DFT results

According to SevenNet-0 (machine-learned potential), Pt5Ba in P6/mmm ((0001) biaxial strain, ε = -1.5%) has a volume of 19.7 Å³ per atom.
According to r²SCAN, an ultrathin sheet of ZrMoSe4 (same cell size and shape as MoReSe4) has a work function of 5.56 eV.
At the CHGNet 0.3.0 (machine-learned potential) level, wurtzite copper(I) hydride ((10-10) biaxial strain, ε = +1%) shows a lowest optical phonon at the zone centre (negative if imaginary) of 57.39 cm⁻¹.
Experimentally, CsH (Fm-3m) has a volume of 32.40 Å³/atom (diffraction). At the GGA-PBE level, rock-salt CsH in Fm-3m shows a volume of 33.3 Å³ per atom.
At the GGA-PBEsol level, GaIn3NSb3 in Amm2 shows a density of states within about 0.2 eV of the Fermi level of 0.256 states/eV per atom.
According to SevenNet-l3i5 (machine-learned potential), In5PAs2Sb2 in Imm2 has a formation energy of -0.18 eV per atom.
According to GGA-PBEsol, CsFe2SiAs in I4mm (+1.5% biaxial strain in the (001) plane) has a density of states within about 0.2 eV of the Fermi level of 0.975 states/eV per atom, a spin polarisation near the Fermi level of -72.17 %, a largest spin moment on one atom of 1.308 μB, an energy relative to the unstrained cell of 1.659 meV/atom and a mean in-plane stress, positive in tension of 0.737 GPa.
According to GGA-PBE, Li9Ge4 in P63/mmc (+3.38% shear strain between [1-100] and [11-20]) has a density of states within about 0.4 eV of the Fermi level of 0.206 states/eV per atom, an energy relative to the unstrained cell of 1.522 meV/atom and a shear stress of 0.975 GPa.
At the r²SCAN level, rock salt germanium carbide shows a bulk modulus of 186 GPa.
According to r²SCAN, ScGaO3 in R32 has a volume of 10.7 Å³ per atom.
In experiments on CdSe (F-43m), the Young's modulus is 53 GPa (film, on GaSb (211)B substrate, nanoindentation). In experiments on CdSe (P63mc), the shear modulus is 15 GPa (polycrystal, 298 K). According to GGA-PBEsol, zinc-blende CdSe in F-43m has a shear modulus (Hill average) of 15.31 GPa, a Young's modulus (Hill average) of 41.86 GPa, an elastic constant C11 of 63.94 GPa, an elastic constant C12 of 46.70 GPa and an elastic constant C44 of 22.49 GPa.
At the PET-OMAD-S (machine-learned potential) level, InCo4CuS8 in F-43m (external pressure of 4 GPa) shows a volume of 15.2 Å³ per atom.
According to PET-MAD-S 1.6 (machine-learned potential), Ti3SrBa2O9 in Cmmm (external pressure of 20 GPa) has a volume of 11.3 Å³ per atom.
In the lab, Li4NH (I41/a) shows a volume of 9.79 Å³/atom (293 K, diffraction). According to MACE-MPA-0 (machine-learned potential), Li4NH in I41/a has a volume of 9.8 Å³ per atom.
In the lab, PbTe (Fm-3m) shows a smallest direct gap of 0.32 eV (rocksalt, 300 K, direct). At the HSEsol level, altaite (lead(II) telluride) shows a computed smallest direct gap of 0.999 eV.
At the MACE-MPA-0 (machine-learned potential) level, InPb2PO6 in P4/mmm shows a shear modulus (Hill average) of 55.86 GPa, a Young's modulus (Hill average) of 146.1 GPa, an elastic constant C11 of 216.5 GPa, an elastic constant C12 of 102.9 GPa, an elastic constant C13 of 79.13 GPa and an elastic constant C33 of 191.2 GPa.
At the PET-MAD-S 1.6+D3(BJ) (machine-learned potential) level, Ca3SSe2 in P-6m2 (P-6m2 ordered phase, 25% dissimilar pairs) shows an energy relative to the P-6m2 order with 38% unlike pairs of -8.775 meV/atom.
At the MACE-MPA-0 (machine-learned potential) level, HfZr3S8 in P4/mmm shows a shear modulus (Hill average) of 10.49 GPa, a Young's modulus (Hill average) of 30.45 GPa, an elastic constant C11 of 119.5 GPa, an elastic constant C12 of 118.7 GPa, an elastic constant C13 of 70.83 GPa and an elastic constant C33 of 168.3 GPa.
According to rSCAN, SnPb3Se4 in P4/mmm has a volume of 28.8 Å³ per atom.
According to DFT-LDA, Al4GaP5 in Imm2 (remark: without LO-TO splitting) has a highest zone-center phonon of 456 cm⁻¹.
When CuScO2 (P63/mmc) at ambient pressure is measured, the volume is 12.74 Å³/atom (290 K, diffraction). At the GGA-PBE level, copper scandium oxide in P63mc (external pressure of 2.5 GPa) shows a volume of 12.0 Å³ per atom.
Measurements on LaAlO3 (perovskite, R-3c) find a density of 6.532 g/cm³ (from unit-cell volume). At the DFT-LDA level, LAO in P3m1 shows a density of 5.634 g/cm³, a mean distance to the nearest neighbour of 2.042 Å, a lattice constant a of 3.510 Å, a lattice constant c of 5.908 Å and a mean distance from the Al site to its 4 nearest neighbours of 1.963 Å.
According to GGA-PBEsol, NbZr2HfO8 in I-4 (remark: doubtful) has a density of states within about 0.4 eV of the Fermi level of 0.328 states/eV per atom.
At the rigid-ion Morse (force field) level, TiZrCaSrO6 in I-4 shows a volume of 12.7 Å³ per atom.